Computed values

NaSi3BO8 [P-1, no. 2] by SCAN -> bulk elastic modulus 77 GPa [experiment: bulk modulus = 68.7 GPa (triclinic feldspar, B ordered in T1o, high-pressure powder X-ray diffraction)]
c-In2O3 by r²SCAN+D4 -> bulk elastic modulus 172 GPa [experiment: bulk modulus = 178.9 GPa (cubic)]
rock-salt AgBr [Fm-3m, no. 225] by OFR2 -> bulk elastic modulus 50 GPa [experiment: bulk modulus = 40.5 GPa (300 K)]
Ti5Si3 [P63/mcm] by HSE06 -> bulk elastic modulus 157 GPa [experiment: bulk modulus = 140 GPa (single crystal, Hill average of elastic constants measured by resonance)]
alpha-WB by r2SCAN -> bulk elastic modulus 364 GPa [experiment: bulk modulus = 381 GPa (powder, radial X-ray diffraction in a diamond anvil cell to 36 GPa)]
Al2MgO4 spinel by vdW-DF3-opt2 -> bulk elastic modulus 188 GPa [experiment: bulk modulus = 196.9 GPa (spinel)]
spinel Cr2FeO4 by rVV10 -> bulk elastic modulus 180 GPa [experiment: bulk modulus = 203.3 GPa (chromite, spinel, single crystal, 298 K, adiabatic)]
rock-salt RbBr by PBE -> bulk elastic modulus 12 GPa [experiment: bulk modulus = 13.13 GPa (rock salt, single crystal, 295 K, isothermal, from single-crystal constants, ultrasonic pulse)]